Simulation summary

r²SCAN+U, Reuss's bound, as under hydrostatic pressure run on FeO (Fm3̄m, No. 225) finished: bulk modulus B = 142 GPa [experiment: bulk modulus = 154 GPa (wüstite, isothermal, high-pressure XRD)]
B3LYP run on bixbyite In₂O₃ (Ia3̄, No. 206) finished: bulk modulus B = 158 GPa [experiment: bulk modulus = 184 GPa (powder, synchrotron XRD in diamond anvil cell at room temperature)]
optB86b-vdW run on rocksalt BaSe finished: bulk modulus B = 40 GPa [experiment: bulk modulus = 43 GPa (high-pressure x-ray diffraction)]
r²SCAN+rVV10 run on rhombohedral PrAlO₃ finished: bulk modulus B = 210 GPa
revTPSS run on phenakite (Be₂SiO₄) finished: bulk modulus B = 179 GPa [experiment: bulk modulus = 212.8 GPa (isotropic average of measured elastic constants)]
RPA run on Ta₄AlC₃ MAX phase, on the r2SCAN structure finished: bulk modulus B = 250 GPa [experiment: bulk modulus = 260 GPa]
PBE+D3 run on CaCu5-type LaNi₅ finished: bulk modulus B = 148 GPa [experiment: bulk modulus = 137.4 GPa (ultrasound)]
PET-OMat, Reuss's bound at 300 K, on a structure that the potential relaxed and DFT didn't run on beta′-MgAg finished: bulk modulus B = 57 GPa [experiment: bulk modulus = 66.2 GPa (single crystal, 250 K, adiabatic)]